Simulation summary

harmonic transition-state theory on RPBE//rev-vdW-DF2 run on the reaction CH2NH* → CH2* + NH* on Ni-terminated δ-Ni2Si(100) (axes b < a < c) finished: log10(k1/s⁻¹), forward step, T = 200 °C = -1.4, log10(k1/s⁻¹), forward step, T = 300 °C = 1.2, log10(k1/s⁻¹), forward step, T = 400 °C = 3.0, log10(k_rev/s⁻¹) at 300 °C, per site at unit coverages = 2.6, log₁₀ of the surface reaction probability per collision from the gas phase at 300 °C = -10.0
r2SCAN+rVV10 run on wurtzite-type GaN containing 4.17 at.% substitutional phosphorus on an anion basis, σ = 0, Ga48P2N46 supercell finished: mean atomic charge of Ga from Bader analysis = 1.64 e, mean atomic charge of N from Bader analysis = -1.66 e, mean atomic charge of P from Bader analysis = -1.14 e
r2SCAN ΔSCF on r2SCAN+rVV10 geometries run on amorphous SiO2 with a surface OH density of 4.1 nm⁻², Hf atom (bonded to 4 Cl, and to 2 O of the surface) of intact adsorbed HfCl4, surface concentration Γ = 0.69 nm⁻² (remark: its lab check passed, but had no case like this; one small patch, and a learned potential made the glass; the surface is metastable, as it has a lower form; its calibration, in a metal, may not carry over; less sure for a transition metal in a compound) finished: Hf 4f7/2 core-level binding energy (CLBE, from the surface's pre-adsorption vacuum level, aligned to one measured peak) = 22.99 eV
hybrid DFT (HSE06) run on rhombohedral LiNbO3 (R3c), niobium-site molybdenum, atoms exchanged with reservoirs of the pure elements (remark: a hybrid suits this metal reservoir poorly; not checked against measurements) finished: E_form (EF at midgap) = 2.53 eV, lowest-formation-energy charge state at midgap = 1 e, defect formation energy at the valence band maximum (q = +1) = -0.08 eV, defect formation energy at the valence band maximum (q = 0) = 3.48 eV, defect formation energy at the valence band maximum (q = -1) = 7.27 eV, defect formation energy at the valence band maximum (q = -2) = 11.28 eV
RPBE-D3//r2SCAN+rVV10 run on HCl/β-Si3N4(0001) with 6.0 nm⁻² Si–H and 6.0 nm⁻² NH, coverage 0.67 × 10¹⁴ cm⁻², molecular state (remark: not checked against measurements) finished: adsorption energy, defined as E(adsorbate/surface) − E(surface) − E(free adsorbate) = -0.35 eV
HISS run on oxygen vacancy in amorphous indium–gallium–zinc oxide (In:Ga:Zn atomic ratio 5:1:3), 168-atom supercell, sample 5, EF at the CBM, referenced to ½O2 (remark: a learned potential made the glass; not checked against measurements; corrected for the glass's own relaxation) finished: formation energy at the most stable site in charge state 0 = 2.38 eV
r2SCAN+rVV10 run on one He atom on free-standing monolayer 1H-WSe2 with two Se vacancies, one in each face and as close as they can be, at the top of the permeation barrier (remark: bonds of the sheet break open; within the noise) finished: imaginary frequency along the path in the rigid-sheet approximation = 49 1/cm
r2SCAN+rVV10 run on Zr-substituted anatase TiO2 (1 Zr on Ti sites per 8 formula units), (101) film at +2% biaxial strain, space group P1, the ideal anatase cell's axes (remark: not checked against measurements) finished: unit-cell edge length a = 3.754 Å, unit-cell dimension b = 3.877 Å, length of lattice vector c = 9.840 Å, Vf.u. = 35.79 Å^3, maximum absolute deviation of the lattice angles α, β, γ from 90° = 1.6 deg
PBEsol ΔSCF on r2SCAN+rVV10 geometries run on bare Si(100) in the p(2×2) buckled-dimer reconstruction, surface Si atom (bonded to 3 Si, and to O of the adsorbate; 0.4 Å below the adsorbate-free surface's top heavy atom) beside intact adsorbed Mo(CO)6, surface concentration Γ = 0.85 nm⁻² (remark: its lab check passed, but had no case like this; at best metastable, as a reacted form is lower) finished: Si 2p3/2 core-level binding energy (CLBE, from the surface's pre-adsorption vacuum level, aligned to one measured peak) = 105.31 eV, Si 2p3/2 binding energy shift relative to the substrate peak = 0.97 eV
ωB97M-V//ωB97X-D3(BJ) run on gas-phase dissociation Al(tBu)Cl2⁻ → Al(tBu)Cl + Cl⁻ (remark: not checked against measurements) finished: dissociation energy (T = 0 K) = 2.38 eV
ωB97X-D3(BJ) run on gaseous HN3⁻, doublet, anion of: hydrazoic acid (remark: the ion is at best metastable) finished: zero-point energy EZP = 0.546 eV
DFT (r2SCAN) run on a-InGaZnO4, O atom (bonded to 2 Ga and 1 Zn; 2.96 Å from the defect) at an O vacancy holding one H (charge +1; as H on metal; the missing O was bonded to 1 In, 1 Ga and 2 Zn; nearest metals Ga at 1.9 Å, In at 2.3 Å, Zn at 2.6 Å, Zn at 3.1 Å and In at 3.6 Å) (remark: not checked against measurements; a learned potential made the glass; includes a lasting rearrangement of the glass; without the cell's charged background, about 0.2 eV higher per unit of positive charge; with the core hole its sign may differ) finished: initial-state O 1s core-level shift (CLS) from the mean O binding energy in the defect-free film = -0.05 eV, O 1s BE shift (initial state only, same atom, defective minus pristine) = -0.25 eV
LAK on r2SCAN geometries run on amorphous In-Zn oxide (In:Zn = 5:1), In atom (bonded to 6 O at 2.15 to 2.25 Å), defect-free, quenched sample 1 (remark: such values missed their lab check, which had only other elements; a learned potential made the glass; the sign means little, as η is near 1) finished: ¹¹⁵In quadrupolar coupling constant C_Q = 87 MHz
RPBE//rev-vdW-DF2 run on MoOF4 adsorbed on Mo(321) (remark: the same calculation in rev-vdW-DF2 missed its lab check; some starts fell apart, so it may be short-lived) finished: energy of adsorption (negative = exothermic) = -2.74 eV, E_f (vs. Mo(s), HF(g), H2O(g), H2(g)) = -4.00 eV
DFT (r2SCAN) run on junction formed by CsCl-type RuAl(110) on bcc Mo(110), from bottom to top, interface supercell of 11:6 surface cells, strain no more than 0.6%, close-packed rows 9° off those of the crystal before (remark: this method missed its lab check; an idealized interface; it has moments that may be an artifact) finished: Mo/RuAl work of adhesion, Mo lower and RuAl upper = 4.57 J/m²
optB88-vdW//rev-vdW-DF2 run on C2H4 adsorbed on Si-terminated tetragonal MoSi2(112) (remark: the same calculation in rev-vdW-DF2 missed its lab check) finished: energy of adsorption (negative = exothermic) = -1.29 eV, formation energy ΔEf with respect to gaseous CH4 and H2 = 1.02 eV
DLPNO-CCSD(T)/CBS//B3LYP-D4 plus ωB97M-V/SMD solvation run on aqueous oxidation of the Si-H bond of SiH(SiH3)2-H (a cluster model of silicon) by H2O2 with HCl, one-step oxidation by 1 molar preassociated etchant with 3 added explicit waters (remark: this method missed its lab check) finished: ΔGRC relative to isolated reactants (T = 25 °C) = 33.6 kJ mol⁻¹, Gibbs energy of the transition state relative to the separated reactants (Si-O forms, H-O forms, Si-H breaks, O-O breaks and H transfer, 25 °C) = 127.6 kJ/mol, ΔG of the product complex vs. separated reactants (25 °C) = -406.0 kJ mol⁻¹
DFT (r2SCAN) run on δ-Ni2Al3 (P-3m1) finished: lattice parameter along the a axis = 4.006 Å, length of lattice vector c = 4.866 Å [measured: a = 4.036, c = 4.9 Å]
rev-vdW-DF2 run on MoZn7 (Fm-3m) finished: maximum phonon frequency without LO-TO splitting = 227 1/cm, E_ZPE = 0.025 eV per atom, molar vibrational entropy at 298 K (per mole of formula units) = 304.8 J/(mol K)
HSE06 on r2SCAN+rVV10 geometries run on Zr in place of Ti at the 180° domain wall on (100) in tetragonal PbTiO3, with a and b clamped to SrTiO3, charge 0, defect at (0.5, 0.5, 0.5) of the non-polar parent's cell, one defect per 65 Å² of wall, wall moving held flat (remark: not checked against measurements; may not be converged with the cell's length) finished: ΔE‡ of the domain-wall step through the defect, easier direction = 0.277 eV, energy barrier for the DW to step through the point defect, hard direction of motion = 0.278 eV, overall activation energy for the domain wall to cross the defect, easier direction = 0.498 eV, highest overall energy barrier for domain-wall motion past the defect in the harder direction = 0.499 eV, ΔE‡ for motion of the undefected domain wall, same area of wall = 0.402 eV
r2SCAN on HSE06 geometries run on HfZrO4 (Pc), Al on Zr's site, polar orthorhombic phase, Hf and Zr in alternate (001) planes, charge 0, spin 1/2, about C1 symmetry, nucleus: O with 1 Al at 1.99 Å, 1 Zr at 2.04 Å and 1 Hf at 2.15 Å, 2.45 Å from the atom with the most spin (remark: a lower, rearranged state exists; in a test radical the isotropic part was over 25% off the all-electron value) finished: isotropic hyperfine interaction with the oxygen-17 nucleus = -28.4 MHz, anisotropic ¹⁷O hyperfine coupling constant b (A∥ = a + 2b) = -23.0 MHz
B3LYP-D4/C-PCM run on first transition state in the aqueous cleavage of the Si-O bond of Si(OH)3-OSiH3 (a cluster model of SiO2) by HF2⁻ with NH4⁺, 3 further explicit waters, etchant at 1 mol/L, its parts already together, associative path; at this point: Si-F forms finished: r(Si–O_leaving) = 1.680 Å, imag. freq. (abs. value) = 154 1/cm, forming Si–F bond distance = 2.207 Å, angle of the bond being formed to the leaving-group bond = 175 deg
r2SCAN+rVV10//rev-vdW-DF2 run on CH3C(CH)NH2 adsorbed on Al/Ni-terminated NiAl(110) (remark: the same calculation in rev-vdW-DF2 missed its lab check) finished: E_form (ref. CH4(g), NH3(g), H2(g)) = 2.89 eV
HSE06 ΔSCF on r2SCAN geometries run on amorphous In-Ga-Zn oxide (In:Ga:Zn = 3:1:2), O atom (neighbours Ga at 1.90 Å (which has 5 O), Zn at 1.91 Å (5 O), In at 2.08 Å (5 O); 2.57 Å from the defect) at an O vacancy (charge +2; the missing O was bonded to 3 In and 1 Zn; nearest metals In at 2.4 Å, In at 2.5 Å, In at 2.6 Å, Zn at 2.8 Å and In at 3.5 Å) (remark: not checked against measurements; a learned potential made the glass; without the cell's charged background, about 0.2 eV higher per unit of positive charge) finished: O 1s BE shift vs. mean O BE of the defect-free film = 0.03 eV